ordered Cd₀.₂Zn₀.₈Se in I4̄m2 / CHGNet 0.3.0 (machine-learned potential) / cell volume per atom: 24.8 Å³/atom
Mg₂SnZnO₄ in I4mm / PBEsol / cell volume per atom: 11.6 Å³/atom
CrMoN₂ in P3̄m1 / PBE (remark: doubtful) / cell volume per atom: 9.1 Å³/atom
FeSe in P4/nmm / rev-vdW-DF2 (remark: doubtful) / cell volume per atom: 18.1 Å³/atom; vs lab value: volume 19.65 Å³/atom (293 K, diffraction)
rutile titania in P4₂/mnm / SevenNet-0 (machine-learned potential) / cell volume per atom: 10.7 Å³/atom; vs lab value: volume 10.39 Å³/atom (300 K, diffraction)
TiMoAlC in P3̄m1 / PBEsol / cell volume per atom: 13.3 Å³/atom
ScInO₃ in R3̄ / PBEsol / cell volume per atom: 12.2 Å³/atom
ordered Ga₀.₅Al₀.₅As₀.₅Sb₀.₅ in P3m1 / PBE / cell volume per atom: 26.7 Å³/atom